{"formula": "Ga2AlP3", "sg": "P3m1", "xc": "HSE", "computed band gap [eV]": 2.16}
{"formula": "orthorhombic YLu2N3", "sg": "Immm, no. 71", "xc": "HSE", "computed band gap [eV]": 0.94}
{"formula": "monoclinic Al5LiO2N4", "sg": "P2/m, no. 10", "xc": "r²SCAN", "computed band gap [eV]": 4.56}
{"formula": "CsLa2CuTeSe3", "sg": "Cmcm", "xc": "r²SCAN+rVV10", "computed band gap [eV]": 1.32}
{"formula": "rhombohedral As2Te2Se", "sg": "R-3m, no. 166", "xc": "HSE", "computed band gap [eV]": 0.83, "observed": "As2Te2Se (amorphous): optical gap 1.2 eV (absorption gap extrapolated to 0 K)"}
{"formula": "tetragonal Zn6Pd6Rh2Te", "sg": "P4mm, no. 99", "xc": "HSE", "computed band gap [eV]": 0.00}
{"formula": "rhombohedral Re4Al5Zn3O11N5", "sg": "R3m, no. 160", "xc": "DD-r²SCANH with spin-orbit coupling", "computed band gap [eV]": 3.48}
{"formula": "hexagonal WCaN2", "sg": "P-6m2, no. 187", "xc": "HSE", "computed band gap [eV]": 0.40}
{"formula": "hexagonal Mo3Zn2O8", "sg": "P6_3mc, no. 186", "xc": "r²SCAN", "computed band gap [eV]": 1.92, "observed": "band gap 1.75 eV (polar hexagonal A2Mo3O8 (kamiokite type), single crystal, optical transmittance)"}
{"formula": "triclinic ReTi2Cu6Cs3Te4Se8", "sg": "P1, no. 1", "xc": "HSE", "computed band gap [eV]": 0.53}
{"formula": "orthorhombic CuPS", "sg": "Pna2_1, no. 33", "xc": "HSE", "computed band gap [eV]": 1.34}
{"formula": "monoclinic Si4O7S2", "sg": "C2, no. 5", "xc": "HSE", "computed band gap [eV]": 3.31}